Computed values

RPBE predicts that CdMnTe2 in I-42d, #122 has a maximum site-projected spin moment of 4.067 μ_B.

PBEsol+D3(BJ) gives trigonal Se in P3221 (+2.4% biaxial strain in the (0001) plane) a me* of 0.12 mₑ.

RPBE predicts that Ta2RuFe in P4/mmm has a density of states N(E) averaged over approximately EF ± 0.2 eV of 0.648 states/eV per atom, a mean Fermi velocity ⟨vF⟩ of 3.817 10⁵ m/s, a near-EF spin polarization of 37.69 % and a maximum site-projected spin moment of 1.523 μ_B.

PET-OMat-S (machine-learned potential) gives Sn2Si2CGe3 in R3m an E_f of 0.5 eV per atom.

DFT (LDA) predicts that TiVMoN3 in P3m1, #156 has a density of states N(E) averaged over approximately EF ± 0.2 eV of 0.506 states/eV per atom.

DFT-PBEsol gives naumannite (Ag2Se) (-0.75% biaxial strain in the (001) plane) an atomic volume of 19 A^3/atom. Experimentally, unstrained Ag2Se (P212121) has a volume of 19.86 Å³/atom (290 K, diffraction).

MACE-MPA-0 (machine-learned potential) predicts that ordered In0.6Al0.2Ga0.2N in Cm, #8 has an E_f of -0.3 eV per atom.

PET-OMat-S (machine-learned potential) predicts that In2Au3Sb5 in R3m, #160 has an atomic volume of 32 A^3/atom.

DFT (LDA) predicts that HfSe2 in P4_2/nmc, #137 (remark: without LO-TO splitting) has a highest phonon wavenumber at q = 0 (without LO–TO splitting) of 237 cm⁻¹.

MACE-MPA-0 (machine-learned potential) predicts that rock-salt ZrN in Fm-3m (+1.5% uniaxial strain along [001], other dimensions held) (remark: without LO-TO splitting) has a highest phonon wavenumber at q = 0 (without LO–TO splitting) of 407 cm⁻¹.

DFT (LDA) predicts that ordered PbS0.5Se0.5 in R-3m, #166 has an E_f of -0.6 eV per atom.

SevenNet-0 (machine-learned potential) predicts that Hf2GeO6 in P-3m1 has a softest optical mode frequency at q = 0 (negative if unstable) of -138.2 cm⁻¹.

PET-OMat-S (machine-learned potential) gives ordered Ta0.5Nb0.5Sb in Imm2, #44 a Voigt–Reuss–Hill shear modulus of 60.46 GPa, a Hill-averaged Young's modulus of 157.2 GPa, a ν (Hill average) of 0.299, a vL (polycrystal) of 4.604 km s⁻¹, a S-wave velocity of the polycrystalline material of 2.463 km s⁻¹ and a Debye characteristic temperature from elastic data of 294.3 K.

RPBE gives MnCuTe2 in P-3m1, #164 (remark: without LO-TO splitting) a highest phonon wavenumber at q = 0 (without LO–TO splitting) of 165 cm⁻¹.

DFT (r2SCAN) predicts that HfTi3VN5 in Cm, #8 (+2% biaxial strain in the (100) plane) has a unit-cell parameter a of 9.952 Å, a b-axis lattice constant of 3.098 Å, a lattice parameter c of 7.583 Å, a density ρ of 7.280 g/cm3, a mean NN distance of 2.079 Å and a shortest Hf–neighbor distance in the first coordination shell of 2.130 Å.

GW (G0W0 from PBE) gives Sc2GeSiO7 in Cm a theoretical band gap of 7.1 eV.

CHGNet 0.3.0 (machine-learned potential) gives WC-type TaN (+0.5% biaxial strain in the (0001) plane) an atomic volume of 11 A^3/atom. Experiment gives unstrained TaN (P-6m2) a volume of 10.78 Å³/atom (diffraction).

vdW-DF2 predicts that Ca2LaTaO6 in Pmm2, #25 (at 2 GPa) has a theoretical band gap of 2.1 eV.

DFT-PBE gives TiO2 in C2/c an atomic volume of 17 A^3/atom. As measured, TiO2 (P42/mnm) has a volume of 10.41 Å³/atom (diffraction).

DFT (r2SCAN) predicts that Sr2PbSn3O9 in P4/mmm, #123 (at 4.5 GPa) has an atomic volume of 13 A^3/atom.

PBE+D3 gives HgGaSeTe in P-6m2, #187 (remark: doubtful) a density of states N(E) averaged over approximately EF ± 0.2 eV of 0.029 states/eV per atom.

PBE+D3(BJ) predicts that TaWSSe3 in P3m1, #156 (+1.5% biaxial strain in the (0001) plane) has an out-of-plane strain ε⊥ for the (0001) orientation of -0.415 %.

DFT-PBE gives a sheet of WMoS4 (+2% biaxial strain in its plane) a theoretical band gap of 1.3 eV.

DFT (LDA) predicts that zinc-blende HgSe in F-43m, #216 (-1.2% biaxial strain in the (111) plane) has an E_strain of 2.229 meV atom⁻¹ and a half-trace of the in-plane stress tensor (compression negative) of -1.065 GPa.

PET-OMat-S (machine-learned potential) predicts that half-Heusler LiMgP in F-43m, #216 (+1% uniaxial strain along [110], other dimensions held) has an E_strain of 0.620 meV atom⁻¹ and a uniaxial stress (+ tensile, − compressive) of 1.078 GPa.

DFT (LDA) predicts that high-temperature clinoenstatite (MgSiO3) (+2% uniaxial strain along [010], other dimensions held) has a theoretical smallest valence-to-conduction band gap at the same k-point of 4.637 eV. In the lab, unstrained MgSiO3 (enstatite, Pbca) shows a band gap of 8.8 eV (300 K, normal-incidence specular reflectance).

HSE06@PBE predicts that a two-dimensional crystal of ordered WS0.5Se1.5 (remark: doubtful) has a CBM depth below vacuum of 3.0 eV.

DFT (r2SCAN) gives PtCu2Al3 in Fmm2, #42 (at 1.5 GPa) a unit-cell parameter a of 4.632 Å, a b-axis lattice constant of 8.340 Å, a lattice parameter c of 8.634 Å, a density ρ of 8.029 g/cm3, a mean NN distance of 2.434 Å and a shortest Al–neighbor distance in the first coordination shell of 2.436 Å.

DFT-PBE gives m-ZrO2 (-1.6% biaxial strain in the (100) plane) a theoretical smallest valence-to-conduction band gap at the same k-point of 3.652 eV. Measurements on unstrained ZrO2 (monoclinic, P21/c) find a smallest direct gap of 5.3 eV (electron energy loss spectroscopy).

GLLB-SC predicts that B2AsSb in R3m, #160 has a hole conductivity effective mass (directional harmonic mean) of 0.222 mₑ.

DFT-PBE predicts that alpha-cristobalite-like CO2 in P41212 has a unit-cell parameter a of 4.069 Å, a lattice parameter c of 5.642 Å, a density ρ of 3.129 g/cm3, a mean NN distance of 1.375 Å and a minimum nearest-neighbour distance for C of 1.375 Å. In experiments on CO2 (solid, Pa-3), the density is 1.56 g/cm³ (solid).

DFT-PBE gives PtSi in P4/nmm a density of states N(E) averaged over approximately EF ± 0.2 eV of 0.147 states/eV per atom.